Ba2CuScO4 [P4/mmm] by r²SCAN -> static dielectric constant κ 18.3
BaMg2GeSi [I4mm] by r²SCAN -> line resistivity at 8 nm linewidth and 300 K (square cross-section, r2SCAN) 131.7 uOhm cm
LiCu3Zn2 [P-62m] by r²SCAN -> formation energy -0.09 eV atom⁻¹
Y2GeCl2 [P-3m1] by HSE -> computed minimum vertical gap between the valence and conduction bands 0.98 eV
Na2Au [Cmcm] by r²SCAN -> width of the transparency window above the lowest plasmon 0.00 eV, hyperbolic bandwidth 0.29 eV, chroma √(a*² + b*²) 7, CIELAB lightness 83, CIELAB a* -2, b* value 7
KHBr2 [P4/mbm] by r2SCAN+rVV10 -> magnetization M 0.00 Bohr magnetons per atom
CsYHgSe3 [Cmcm] by r2SCAN+rVV10 -> mean atomic volume 30.9 A^3/atom [measured: volume 30.65 Å³/atom (153 K, diffraction)]
MgNb2W2O12 [R3] by r2SCAN, of the electrons alone, at long wavelengths -> refractive index 2.329, birefringence magnitude 0.084